DFT (PBEsol) gives Co2B [I4/mcm] a density of states within about 0.2 eV of the Fermi level of 1.057 states/eV per atom, a spin polarisation near the Fermi level of -49.86 % and a largest spin moment on one atom of 0.963 μB. In experiments on it, the ordered moment is 0.76 μB (tetragonal I4/mcm, for Co, magnetization). DFT (PBEsol) gives the (001) face of W-Mo compound WMo [Imma] (film thickness 4.4 Å) a density of states within about 0.2 eV of the Fermi level of 0.861 states/eV per atom. DFT (PBEsol) predicts that the (010) face of antimony(III) telluride [Immm] (film thickness 9.4 Å) (remark: doubtful) has a density of states within about 0.2 eV of the Fermi level of 0.458 states/eV per atom. PBE+D3(BJ) predicts that a sheet of 1T-TiSe2 [P-3m1] (4 layers) has a density of states within about 0.2 eV of the Fermi level of 0.307 states/eV per atom. revPBE gives the (10-11) surface of 3R-CaSi2 [R-3m] (16.1 Å film) a density of states within about 0.2 eV of the Fermi level of 0.375 states/eV per atom. r2SCAN+rVV10 gives the (001) face of CrB-type strontium monosilicide [Cmcm] (film thickness 12.2 Å) (remark: doubtful) a density of states within about 0.2 eV of the Fermi level of 0.195 states/eV per atom. DFT (PBEsol) gives the (010) face of titanium cobalt silicide TiCoSi4 [Amm2] (film thickness 5.2 Å) a density of states within about 0.2 eV of the Fermi level of 0.500 states/eV per atom. optB88-vdW gives AuGaAl [P4mm] a density of states within about 0.2 eV of the Fermi level of 0.278 states/eV per atom and a mean Fermi velocity of 9.072 10⁵ m/s. DFT (LDA) gives the (110) face of Hf-Ti-Fe compound HfTi2Fe [P4/mmm] (film thickness 8.4 Å) (remark: doubtful) a density of states within about 0.2 eV of the Fermi level of 1.042 states/eV per atom. PW91 gives the (100) face of Ag-Cu-Al compound AgCuAl2 [Imm2] (film thickness 8.7 Å) a density of states within about 0.2 eV of the Fermi level of 0.385 states/eV per atom. DFT (PBE) predicts that the Rh-Cu-Al compound RhCuAl4 [I422] (remark: doubtful) has a density of states within about 0.2 eV of the Fermi level of 0.390 states/eV per atom. DFT (PBE) predicts that hexagonal nickel(II) selenide [P63/mmc] has a density of states within about 0.2 eV of the Fermi level of 0.602 states/eV per atom and a mean Fermi velocity of 4.309 10⁵ m/s.